DFT results

PBEsol run on Al1 B3 Ga4 Sb8 in Pmm2 finished: volume = 24.3 Å³ per atom
PET-OMat-S (machine-learned potential) run on Pb3 Se2 Te3 Zn2 in R3m finished: lowest optical-branch frequency at the BZ center (negative for an imaginary mode) = -29.76 cm^-1
PET-OMat-S+D3(BJ) (machine-learned potential) run on MgAgAlSe3 in Cm finished: ΔEf = -0.76 eV/atom
HSE06 run on Ag1 Au1 S4 in P2/c, +1% isotropic strain within the (001) plane finished: calculated band gap = 1.25 eV
optPBE-vdW run on ordered In0.6Al0.4P in R3m, -1% isotropic strain within the (11-20) plane finished: calculated band gap = 1.22 eV; vs expt.: In0.6Al0.4P (alloy, P63mc): band gap 2.23 eV (nanostructure, 300 K, photoluminescence)
r2SCAN run on Ba1 O6 Sr1 Ta1 Zr1 in P4/nmm finished: lattice constant a = 5.823 Å, c lattice constant = 8.241 Å, crystal density = 7.049 g/cm3, ⟨dNN⟩ = 2.192 Å, shortest Ba nearest-neighbour distance = 2.912 Å, largest Ba–ligand distance in the first coordination shell = 2.952 Å
PBEsol+DMFT run on Co2B3 in P63/mmc, on the lattice of Ru2B3 finished: largest local d moment surviving at long times in the paramagnet = 0.247 μ_B, instantaneous d-shell moment (maximum over sites) = 1.491 μ_B, ratio of the quasiparticle effective mass to the band mass = 1.407
r2SCAN run on Ag2BiAsSe4 in Imma finished: electronic DOS in a window of about ±0.4 eV centered on the Fermi energy = 0.109 states/eV per atom
r2SCAN run on Mo1 Pt7 in P-6m2 finished: elastic modulus C33 = 389.8 GPa, elastic modulus C44 = 45.14 GPa, Poisson's ratio νH in the Hill approximation = 0.382, longitudinal wave velocity of the polycrystalline aggregate = 4.330 km/s, polycrystalline transverse sound velocity = 1.891 km/s, Debye temperature from elastic constants = 256.1 K
MS1 run on F3 Tl1 Yb1 in Pm-3m finished: E_onset (α = 10 μm⁻¹) = 4.910 eV, reflectance R at λ = 589 nm = 7.996 %, refractive index at 589 nm = 1.788, absorption index k at 589 nm = 0.000, refractive index at 193 nm = 2.026, absorption index k at 193 nm = 0.976
TPSSh run on ordered Mg0.4Hg0.6Se0.2S0.2Te0.6 in C2221 finished: calculated lowest direct band-gap energy E_dir = 0.898 eV
HSE06 run on ordered Hf0.5Zr0.5Mo2O8 in C2, (001)-plane biaxial strain: +1%, cell clamped out of plane finished: E_onset (α = 10 μm⁻¹) = 4.699 eV, reflectance R at λ = 589 nm = 14.54 %, refractive index at 589 nm = 2.233, absorption index k at 589 nm = 0.000, refractive index at 193 nm = 2.316, absorption index k at 193 nm = 1.464
SevenNet-l3i5 (machine-learned potential) run on Co7 Ge4 Ni1 in C2/m finished: lowest optical-branch frequency at the BZ center (negative for an imaginary mode) = 90.04 cm^-1
vdW-DF3-opt2 run on La2Au6Zn in P-3m1 finished: calculated band gap = 0.00 eV
PET-OMAD-S (machine-learned potential) run on Al2 B4 P1 Sb5 in P3m1 finished: compression modulus = 82 GPa
PBEsol run on ordered CsAlSe1.5S0.5 in Pm finished: lowest optical-branch frequency at the BZ center (negative for an imaginary mode) = 25.34 cm^-1, E_onset (α = 10 μm⁻¹) = 3.898 eV, reflectance R at λ = 589 nm = 13.82 %, refractive index at 589 nm = 2.183, absorption index k at 589 nm = 0.000, refractive index at 193 nm = 1.997